First-principles data

crystal; symmetry; system; measured; method; remark; result
Ga4N3P; P-6m2; -; -; HSE06@PBE; -; calculated minimum direct band gap 0.919 eV
AsGe2N4Tl; I-4; under 4 GPa; -; DFT (PBEsol); doubtful: the average over energy may be far from the value at the Fermi level itself, and can even change the other way; mean density of states in a window of roughly ±0.2 eV centred on E_F 0.668 states/eV per atom
Bi2FeO6Sc; R3; +1% biaxial strain in (0001), no Poisson relaxation; -; PBE+U; -; magnetic moment per atom 0.5 μB/atom
GeN4Si2; Pm; -; -; PBE0@PBE; -; calculated minimum direct band gap 5.914 eV
CO8Si2Sn; C2; biaxial ε_∥ = -2.25%, (001) plane; -; DFT (PBE); -; calculated bandgap 2.9 eV
In; I4/mmm; -; volume = 26.14 Å³/atom (diffraction); MACE-MPA-0 (machine-learned potential); doubtful; average volume per atom 27 A^3/atom
Ge2N4Si; Pm; +3% biaxial strain in (001), no Poisson relaxation; -; DFT (PBEsol); -; electron effective mass m* 0.29 m₀
hcp Sc; -; -; shear modulus = 29.1 GPa (CRC handbook value), Young's modulus = 74.4 GPa (CRC handbook value), C11 = 99.3 GPa (295 K, measured values compiled by Hearmon), C12 = 39.7 GPa (single crystal), C13 = 29.4 GPa (295 K, measured values compiled by Hearmon), C33 = 107 GPa (hcp, 300 K); MACE-MPA-0 (machine-learned potential); -; "isotropic shear modulus μ (Hill approximation) 28.41 GPa; Hill-averaged Young's modulus 68.74 GPa; c11 72.14 GPa; c12 13.44 GPa; c13 25.21 GPa; c33 87.92 GPa"
B5AlSb6; P3m1; -; -; optB88-vdW; -; mean density of states in a window of roughly ±0.4 eV centred on E_F 0.072 states/eV per atom
HLi; Fm-3m; -1.5% uniaxial strain parallel to [110]; unstrained HLi (Fm-3m): volume = 8.45 Å³/atom (diffraction); DFT (r2SCAN); -; average volume per atom 8 A^3/atom
AlGa2In3N6; P3m1; sheared by +3% between the [11-20] and [1-100] axes; -; PET-OMat-S (machine-learned potential); -; "E_strain 2.912 meV per atom; shear stress τ 2.249 GPa"
Co3CrSi4; R3; -; -; DFT (PBE); -; magnetic moment per atom 0.1 μB/atom
γ′-Co3Ti; -; -; -; EAM (force field); -; bulk modulus K 155 GPa
GaN3Sc2; I4/mmm; -3.6% uniaxial strain parallel to [001]; -; hybrid DFT (HSE06); -; calculated minimum direct band gap 1.514 eV
CdHg2STe2; P3m1; -; -; DFT (r2SCAN); -; "c44 11.95 GPa; Poisson's ratio (Hill) 0.362; longitudinal sound speed in the polycrystalline material 2.986 km/s; polycrystalline shear wave velocity 1.387 km/s; θ_D from the mean sound velocity 146.1 K"
O3SrTi; P4mm; -; O3SrTi (Pm-3m): formation enthalpy = -398.9 kcal/mol; DFT (PBEsol); -; ΔE_f -3.3 eV per atom
GeSi3; P3m1; +2.4% biaxial strain in (0001), no Poisson relaxation; -; PBE0@PBE; -; calculated minimum direct band gap 1.405 eV
rutile O2W; -; biaxial ε_∥ = -2%, (110) plane; -; optB88-vdW; -; mean density of states in a window of roughly ±0.2 eV centred on E_F 0.223 states/eV per atom
AsOTa; P21/c; -; -; DFT (PBEsol); -; mean density of states in a window of roughly ±0.4 eV centred on E_F 0.419 states/eV per atom
CrN5Nb4; I4/mmm; -; -; DFT (r2SCAN); not the ground state; calculated bandgap 0.0 eV
Sc3AlN4; Pmmm; -; -; DFT (r2SCAN); -; longest N bond length in the first coordination shell 2.273 angstrom
MoN2Zr; P-6m2; -; -; PET-MAD-S 1.6 (machine-learned potential); -; average volume per atom 11 A^3/atom
ClCsI2Pb; P4/mmm; -; -; MACE-MPA-0 (machine-learned potential); -; bulk modulus K 17 GPa
N2TaW; Imm2; -; -; DFT (r2SCAN); -; "mean density of states in a window of roughly ±0.2 eV centred on E_F 0.337 states/eV per atom; mean Fermi speed 5.553 10⁵ m/s"
Au2CsSc3Te6; C2/m; +0.75% uniaxial strain parallel to [010]; -; DFT-LDA; -; "unit cell dimension a 17.28 angstrom; lattice parameter b 4.177 angstrom; lattice parameter c 10.31 angstrom; ρ 6.827 g/cm3; nearest-neighbor distance averaged over all atoms 2.856 angstrom; shortest bond length from Sc to its first coordination sphere 2.810 angstrom"
hcp Ti; -; biaxial ε_∥ = +0.8%, (0001) plane; unstrained Ti (P63/mmc): volume = 17.64 Å³/atom (diffraction); DFT (PBE); -; average volume per atom 18 A^3/atom
half-Heusler NiSbSc; F-43m; -; -; DFT (PBEsol); without LO-TO splitting; maximum zone-center phonon frequency (no LO-TO splitting) 247 cm⁻¹
Ir3O8Ti; Cmmm; +2% uniaxial strain parallel to [001]; -; SevenNet-0 (machine-learned potential); -; average volume per atom 11 A^3/atom
HfN5Zr4; I4/m; -1% uniaxial strain parallel to [001]; -; DFT-LDA; -; average volume per atom 11 A^3/atom
Ca2NbO6Ru; P4/mmm; -; -; MACE-MPA-0 (machine-learned potential); -; ΔE_f -2.4 eV per atom
HfO6Sr2Zr; P4/mmm; -; -; DFT-LDA; -; ΔE_f -3.7 eV per atom
Al3LaPd; I4mm; -; -; PET-MAD-S 1.6 (machine-learned potential); -; bulk modulus K 77 GPa